Computed values

OFR2 predicts that HfGaIr2 (Fm-3m) has a near-Fermi-level density of states (DOS, window half-width ≈ 0.2 eV) of 1.008 states/eV per atom and an average v<sub>F</sub> of 2.671 10⁵ m/s.
HSE06 predicts that rhombohedral Ga<sub>2</sub>SeTe<sub>2</sub> (R3m) (constrained to the Sb<sub>2</sub>SeTe<sub>2</sub> lattice) (remark: doubtful: a control may not isolate what it is meant to, or may not be quite as described) has a calculated energy band gap of 0.00 eV. When unstrained Ga2SeTe2 (defect zincblende with ordered vacancy planes, F-43m) is measured, the band gap is 1.22 eV (optical transmission and reflectance).
PBEsol gives FeSi2 (Cmce) (-3% biaxial strain in the (100) plane) (remark: doubtful: two programs disagree under PBEsol) a conduction-band effective mass of 4.46 m₀.
MACE-MPA-0 (machine-learned potential) gives monoclinic MnAg<sub>2</sub>MgO<sub>4</sub> (P2/m) (under biaxial strain of -0.75% in the (001) plane) a strain energy of 0.981 meV atom⁻¹ and a ⟨σ<sub>∥</sub>⟩ (tension positive) of -1.713 GPa.